When hexagonal Lu₃ScB₈ [#191] (-1% biaxial strain in the (11-20) plane) is calculated with OFR2, the D(E) averaged from about 0.4 eV below to about 0.4 eV above E_F is 0.275 states/eV per atom, the strain energy is 3.488 meV/atom and the average of the two in-plane principal stresses (tension taken as positive) is -4.771 GPa.

We ran PET-OMAD-S (machine-learned potential) on orthorhombic Sc₄AlN₅ [#71] and found that its volume is 10.6 Å³/atom.

We ran DFT (PBEsol) on rhombohedral Cs₂SN₂ [#166] and found that its volume is 27.4 Å³/atom.

Experimentally, unstrained In2O3 (R-3c) has a volume of 12.61 Å³/atom (diffraction). When corundum-type In2O3 [R-3c] (+0.75% biaxial strain in the (11-20) plane) is calculated with DFT (r2SCAN), the volume is 12.9 Å³/atom.